DFT results

AlIn₄PAs₄ (space group I4̄m2, No. 119) was studied in PBEsol, where its shear modulus (Hill average) equals 29.70 GPa, its Young's modulus (Hill average) equals 76.56 GPa, its elastic constant C11 equals 107.0 GPa, its elastic constant C12 equals 27.93 GPa and its elastic constant C13 equals 47.29 GPa.
half-Heusler RhTiSb was studied in PBEsol, where its shear modulus (Hill average) equals 60.69 GPa, its Young's modulus (Hill average) equals 161.3 GPa, its elastic constant C11 equals 230.0 GPa, its elastic constant C12 equals 121.1 GPa, its elastic constant C44 equals 65.25 GPa and its Poisson's ratio (Hill average) equals 0.329.
Within SevenNet-0 (machine-learned potential), Sc₂CS (space group R3m, No. 160) is found to have a shear modulus (Hill average) of 69.71 GPa, a Young's modulus (Hill average) of 173.2 GPa, an elastic constant C11 of 206.6 GPa, an elastic constant C12 of 59.73 GPa, an elastic constant C13 of 52.55 GPa and an elastic constant C33 of 270.2 GPa.
Within PBEsol, Nb₃TiCN₃ (space group Pm3̄m, No. 221) is found to have a shear modulus (Hill average) of 178.1 GPa, a Young's modulus (Hill average) of 451.1 GPa, an elastic constant C11 of 688.2 GPa, an elastic constant C12 of 139.6 GPa, an elastic constant C44 of 132.4 GPa and a Poisson's ratio (Hill average) of 0.267.
Within PET-OMat-S (machine-learned potential), NiPd5 (space group Cmmm) is found to have a shear modulus (Hill average) of 45.87 GPa, a Young's modulus (Hill average) of 125.5 GPa, a Poisson's ratio (Hill average) of 0.368, a longitudinal speed of sound in a polycrystal of 4.440 km/s, a transverse speed of sound in a polycrystal of 2.027 km/s and an elastic Debye temperature of 278.0 K.
Within MACE-MPA-0 (machine-learned potential), Ru₂MnHf (space group P4/mmm, No. 123) is found to have a shear modulus (Hill average) of 111.0 GPa, a Young's modulus (Hill average) of 281.8 GPa, an elastic constant C11 of 337.1 GPa, an elastic constant C12 of 124.8 GPa, an elastic constant C13 of 141.4 GPa and an elastic constant C33 of 342.7 GPa.
GaAlIn₂S₂Se₂ (space group Pm, No. 6) was studied in PET-MAD-S 1.6+D3(BJ) (machine-learned potential), where its shear modulus (Hill average) equals 17.72 GPa, its Young's modulus (Hill average) equals 45.27 GPa, its highest zone-centre vibration of the computed cell equals 390.2 cm⁻¹, its energy of mixing from InGaSSe and InAlSSe in the Pm structure equals 6.782 meV/atom and its Poisson's ratio (Hill average) equals 0.277.
TaHfC₂ (space group P4/mmm, No. 123) was studied in PET-OMAD-S (machine-learned potential), where its shear modulus (Hill average) equals 168.0 GPa, its Young's modulus (Hill average) equals 416.8 GPa, its elastic constant C11 equals 476.5 GPa, its elastic constant C12 equals 224.4 GPa, its elastic constant C13 equals 95.38 GPa and its elastic constant C33 equals 624.6 GPa. Measurements on TaHfC2 (alloy, Fm-3m) find a Young's modulus of 559.3 GPa.
AlGa₅Sb₆ (space group P31m, No. 157) was studied in PBEsol, where its shear modulus (Hill average) equals 30.20 GPa, its Young's modulus (Hill average) equals 75.82 GPa, its elastic constant C11 equals 96.37 GPa, its elastic constant C12 equals 34.14 GPa, its elastic constant C13 equals 23.29 GPa and its elastic constant C33 equals 110.9 GPa.
IrCs₂ClBr₅ (space group I4mm, No. 107) was studied in PET-OMat-S (machine-learned potential), where its shear modulus (Hill average) equals 4.81 GPa, its Young's modulus (Hill average) equals 12.12 GPa, its elastic constant C11 equals 15.03 GPa, its elastic constant C12 equals 2.97 GPa, its elastic constant C13 equals 6.49 GPa and its elastic constant C33 equals 14.27 GPa.
Within PET-MAD-S 1.6 (machine-learned potential), Sc6In4AlGa (space group I4/mmm) is found to have a shear modulus (Hill average) of 39.42 GPa, a Young's modulus (Hill average) of 96.93 GPa, a highest zone-centre vibration of the computed cell of 298.0 cm⁻¹, an energy of mixing from Sc3In2Al and Sc3In2Ga in the P4/mmm structure of 1.392 meV/atom, a Poisson's ratio (Hill average) of 0.230 and a longitudinal speed of sound in a polycrystal of 4.560 km/s.
Zn₂MgS₃ (space group P3m1, No. 156) was studied in PET-OMAD-S (machine-learned potential), where its shear modulus (Hill average) equals 25.90 GPa, its Young's modulus (Hill average) equals 68.92 GPa, its elastic constant C11 equals 110.8 GPa, its elastic constant C12 equals 49.28 GPa, its elastic constant C13 equals 42.26 GPa and its elastic constant C33 equals 121.5 GPa.